DFT results

a learned potential, on a structure that the potential relaxed and DFT didn't run on La4Al3Si3 (space group P-3m1) finished: mean atomic volume of the structure optimised with a machine-learned potential and not with DFT = 25.13 Å³/atom, MLIP formation energy (MLIP-relaxed structure, no DFT relaxation) = -0.616 eV/atom, energy relative to competing phases from a machine-learning potential, on a geometry optimized with the potential but not with DFT = 95 meV/atom
a learned potential, on a structure that the potential relaxed and DFT didn't run on Ir2BeAlSi (space group I4mm) finished: mean atomic volume of the structure optimised with a machine-learned potential and not with DFT = 12.30 Å³/atom, MLIP formation energy (MLIP-relaxed structure, no DFT relaxation) = -0.675 eV/atom, energy relative to competing phases from a machine-learning potential, on a geometry optimized with the potential but not with DFT = 80 meV/atom
a learned potential, on a structure that the potential relaxed and DFT didn't run on Lu3Mg2Hf2Al13 (space group P4/mmm) finished: mean atomic volume of the structure optimised with a machine-learned potential and not with DFT = 18.21 Å³/atom, MLIP formation energy (MLIP-relaxed structure, no DFT relaxation) = -0.372 eV/atom, energy relative to competing phases from a machine-learning potential, on a geometry optimized with the potential but not with DFT = 42 meV/atom
a learned potential, on a structure that the potential relaxed and DFT didn't run on VRe2Si2 (space group I4/mmm) finished: mean atomic volume of the structure optimised with a machine-learned potential and not with DFT = 13.26 Å³/atom, MLIP formation energy (MLIP-relaxed structure, no DFT relaxation) = -0.386 eV/atom, energy relative to competing phases from a machine-learning potential, on a geometry optimized with the potential but not with DFT = 4 meV/atom
a learned potential, on a structure that the potential relaxed and DFT didn't run on LaInSi (space group Imma) finished: mean atomic volume of the structure optimised with a machine-learned potential and not with DFT = 24.43 Å³/atom, MLIP formation energy (MLIP-relaxed structure, no DFT relaxation) = -0.630 eV/atom, energy relative to competing phases from a machine-learning potential, on a geometry optimized with the potential but not with DFT = 44 meV/atom
a learned potential, on a structure that the potential relaxed and DFT didn't run on Pt3S4 (space group Pm-3n) finished: mean atomic volume of the structure optimised with a machine-learned potential and not with DFT = 19.22 Å³/atom, MLIP formation energy (MLIP-relaxed structure, no DFT relaxation) = -0.071 eV/atom, energy relative to competing phases from a machine-learning potential, on a geometry optimized with the potential but not with DFT = 339 meV/atom
a learned potential, on a structure that the potential relaxed and DFT didn't run on LiTa2Al3 (space group P4/mmm) finished: mean atomic volume of the structure optimised with a machine-learned potential and not with DFT = 16.42 Å³/atom, MLIP formation energy (MLIP-relaxed structure, no DFT relaxation) = -0.192 eV/atom, energy relative to competing phases from a machine-learning potential, on a geometry optimized with the potential but not with DFT = 87 meV/atom
a learned potential, on a structure that the potential relaxed and DFT didn't run on Pr3Y3Pd12Ga4 (space group R3m) finished: mean atomic volume of the structure optimised with a machine-learned potential and not with DFT = 18.98 Å³/atom, MLIP formation energy (MLIP-relaxed structure, no DFT relaxation) = -0.880 eV/atom, energy relative to competing phases from a machine-learning potential, on a geometry optimized with the potential but not with DFT = 46 meV/atom
a learned potential, on a structure that the potential relaxed and DFT didn't run on Ba4Ir3Ga (space group P-3m1) finished: mean atomic volume of the structure optimised with a machine-learned potential and not with DFT = 30.17 Å³/atom, MLIP formation energy (MLIP-relaxed structure, no DFT relaxation) = -0.243 eV/atom, energy relative to competing phases from a machine-learning potential, on a geometry optimized with the potential but not with DFT = 20 meV/atom
a learned potential, on a structure that the potential relaxed and DFT didn't run on BaFe2O4 (space group I-4) finished: mean atomic volume of the structure optimised with a machine-learned potential and not with DFT = 16.88 Å³/atom, MLIP formation energy (MLIP-relaxed structure, no DFT relaxation) = -2.118 eV/atom, energy relative to competing phases from a machine-learning potential, on a geometry optimized with the potential but not with DFT = 77 meV/atom [measured: BaFe2O4 (Cmc21): volume 15.40 Å³/atom (diffraction)]
a learned potential, on a structure that the potential relaxed and DFT didn't run on BaPdZn (space group P63/mmc) finished: mean atomic volume of the structure optimised with a machine-learned potential and not with DFT = 25.92 Å³/atom, MLIP formation energy (MLIP-relaxed structure, no DFT relaxation) = -0.537 eV/atom, energy relative to competing phases from a machine-learning potential, on a geometry optimized with the potential but not with DFT = -16 meV/atom
a learned potential, on a structure that the potential relaxed and DFT didn't run on Li4Cr2O5 (space group P21/m) finished: mean atomic volume of the structure optimised with a machine-learned potential and not with DFT = 8.37 Å³/atom, MLIP formation energy (MLIP-relaxed structure, no DFT relaxation) = -2.285 eV/atom, energy relative to competing phases from a machine-learning potential, on a geometry optimized with the potential but not with DFT = 28 meV/atom
a learned potential, on a structure that the potential relaxed and DFT didn't run on ScVO4 (space group Cmcm) finished: mean atomic volume of the structure optimised with a machine-learned potential and not with DFT = 12.88 Å³/atom, MLIP formation energy (MLIP-relaxed structure, no DFT relaxation) = -3.073 eV/atom, energy relative to competing phases from a machine-learning potential, on a geometry optimized with the potential but not with DFT = 8 meV/atom [measured: ScVO4 (I41/amd): volume 11.72 Å³/atom (diffraction)]
a learned potential, on a structure that the potential relaxed and DFT didn't run on TiNbSi3Sb (space group Cmcm) finished: mean atomic volume of the structure optimised with a machine-learned potential and not with DFT = 16.02 Å³/atom, MLIP formation energy (MLIP-relaxed structure, no DFT relaxation) = -0.486 eV/atom, energy relative to competing phases from a machine-learning potential, on a geometry optimized with the potential but not with DFT = 34 meV/atom
a learned potential, on a structure that the potential relaxed and DFT didn't run on NbGaAl4 (space group P4/nmm) finished: mean atomic volume of the structure optimised with a machine-learned potential and not with DFT = 16.13 Å³/atom, MLIP formation energy (MLIP-relaxed structure, no DFT relaxation) = -0.248 eV/atom, energy relative to competing phases from a machine-learning potential, on a geometry optimized with the potential but not with DFT = 55 meV/atom
a learned potential, on a structure that the potential relaxed and DFT didn't run on NdRhSn3 (space group I4mm) finished: mean atomic volume of the structure optimised with a machine-learned potential and not with DFT = 23.82 Å³/atom, MLIP formation energy (MLIP-relaxed structure, no DFT relaxation) = -0.642 eV/atom, energy relative to competing phases from a machine-learning potential, on a geometry optimized with the potential but not with DFT = 90 meV/atom
a learned potential, on a structure that the potential relaxed and DFT didn't run on Y2HgSe4 (space group P-1) finished: mean atomic volume of the structure optimised with a machine-learned potential and not with DFT = 28.44 Å³/atom, MLIP formation energy (MLIP-relaxed structure, no DFT relaxation) = -1.596 eV/atom, energy relative to competing phases from a machine-learning potential, on a geometry optimized with the potential but not with DFT = 49 meV/atom
a learned potential, on a structure that the potential relaxed and DFT didn't run on Zr2RePt (space group Fm-3m) finished: mean atomic volume of the structure optimised with a machine-learned potential and not with DFT = 17.85 Å³/atom, MLIP formation energy (MLIP-relaxed structure, no DFT relaxation) = -0.627 eV/atom, energy relative to competing phases from a machine-learning potential, on a geometry optimized with the potential but not with DFT = 94 meV/atom
a learned potential, on a structure that the potential relaxed and DFT didn't run on HfTiSi3As (space group Cmcm) finished: mean atomic volume of the structure optimised with a machine-learned potential and not with DFT = 15.97 Å³/atom, MLIP formation energy (MLIP-relaxed structure, no DFT relaxation) = -0.591 eV/atom, energy relative to competing phases from a machine-learning potential, on a geometry optimized with the potential but not with DFT = 52 meV/atom